Calculated properties

With PET-OMat-S (machine-learned potential), we obtain for Cl substituting for Te in HgTe (space group P3221) (under +2.25% of biaxial strain in the (0001) plane, 1 in 12) a substitutional energy of -0.8 eV.
Calculations on the ZnSn₂O₅(001) surface (space group Cmcm) (15.6 Å slab) with HSE06@PBE yield an ionisation energy of 7.9 eV.
Calculations on LiBC5 (space group Amm2) with DFT (PBE) yield a unit-cell parameter a of 3.855 Å, a b-axis length of 7.639 Å, a unit-cell parameter c of 4.425 Å, a density of 1.983 g/cm³, a mean nearest-neighbour distance of 1.587 Å and a shortest interatomic distance d_min of 1.442 Å.
With DFT (PBEsol), we obtain for the (100) surface of HfVB2 (space group Pmn21) (9.2 Å film) a calculated E_gap of 0.0 eV.
Calculations on the orthorhombic platinum monogermanide(100) surface (8.7 Å slab) with DFT-LDA (remark: doubtful: it includes the strain energy of another functional's geometry) yield a surface energy γ of 1.9 J/m².
With HSE06@PBE, we obtain for a sheet of In2TeSe (space group P3m1) (3 layers) (remark: doubtful) a conduction band minimum below the vacuum level of 4.5 eV.
Calculations on a (10-10) slab of tantalum hemicarbide (thickness ~8 Å, V replacing the outermost Ta atoms) with DFT (PBEsol) yield a density of electronic states g(E) within roughly 0.2 eV on either side of the Fermi level of 0.727 states/eV per atom and a spin polarization near E_F of 15.89 %.
Calculations on alpha-sodium metavanadate with PET-MAD-S 1.6 (machine-learned potential) yield a volume of 14 Å^3/atom. Measurements on NaVO3 (Cc) find a volume of 13.74 Å³/atom (diffraction).
With r2SCAN meta-GGA, we obtain for Ti₃Co₂NiSi₃ (space group Amm2) (remark: doubtful: it includes the strain energy of another functional's geometry) a formation energy of -0.8 eV atom⁻¹.
With DFT (PBEsol), we obtain for Sb substituting for Sn (site 2 of 2) in NbSn2 (space group Fddd) (12.5% Sb) a unit-cell parameter a of 5.578 Å, a b-axis length of 9.817 Å, a unit-cell parameter c of 19.13 Å, an average bond length at the dopant site (15 nearest neighbors) of 3.351 Å and a relative change in volume per atom of -0.424 %.
With revPBE, we obtain for the copper(110) surface (7.6 Å slab) (remark: doubtful) a density of electronic states g(E) within roughly 0.2 eV on either side of the Fermi level of 0.405 states/eV per atom.
Calculations on beta-molybdenum diboride with DFT (PBEsol) (remark: doubtful: it includes the strain energy of another functional's geometry) yield a formation energy of -0.5 eV atom⁻¹. When MoB2 (phase not stated) is measured, the formation enthalpy is -23 kcal/mol (298 K).
Calculations on a neutral Nb monovacancy in TaNbN (space group P3m1) (27-atom supercell, referenced to the pure elements) with DFT-LDA (remark: doubtful: it includes the strain energy of another functional's geometry) yield a defect formation enthalpy ΔH_f of 3.2 eV.
With r2SCAN meta-GGA, we obtain for GeSc₂SeTe₃ (space group Imm2) a volume of 28 Å^3/atom.
Calculations on the (100) surface of α-CdSO4 (space group Pmn21) (6.5 Å film) with r²SCAN+D3(BJ) yield a surface energy γ of 0.6 J/m².
Calculations on the InGa₂PAs₂(11-20) surface (space group P3m1) (8.1 Å slab) with PBE+D3(BJ) yield an ionisation energy of 5.0 eV.
With SevenNet-0 (machine-learned potential), we obtain for HfGeZr₂O₈ (space group P-42m) an E_mix (ref. HfZrO₄ and GeZrO₄, both Pban) of -24.00 meV atom⁻¹.
With optB88-vdW, we obtain for the niobium arsenide(110) surface (space group I4₁md) (8.5 Å slab) an electron work function of 4.2 eV.
Calculations on In substituting for Al in MgAl (space group R-3m) (1 in 16) with DFT (PBE) yield a substitutional energy of -0.1 eV.
Calculations on Sc₂PdPtSb₂ (space group P-4m2) with PW91 yield a volume of 22 Å^3/atom.
With r²SCAN+D4, we obtain for a sheet of BiSbTe3 (space group R3m) (1 layer) an average electron effective mass of 0.11 mₑ.
With MACE-MPA-0 (machine-learned potential), we obtain for tetragonal barium peroxide (space group I4/mmm) a formation energy of -2.0 eV atom⁻¹. Experimentally, it has a formation enthalpy of -629.7 kJ/mol, or -2.175 eV/atom (298 K).
Calculations on the BaIn₂SiGe(100) surface (space group I4mm) (6.9 Å slab) with r2SCAN meta-GGA (remark: doubtful: it includes the strain energy of another functional's geometry) yield a surface energy γ of 0.4 J/m².
Calculations on a nanosheet of gallium selenide with HSE06@PBE yield a calculated widest band gap in the vicinity of the Fermi level of 2.573 eV and a calculated electronic gap between occupied and empty levels of 2.573 eV.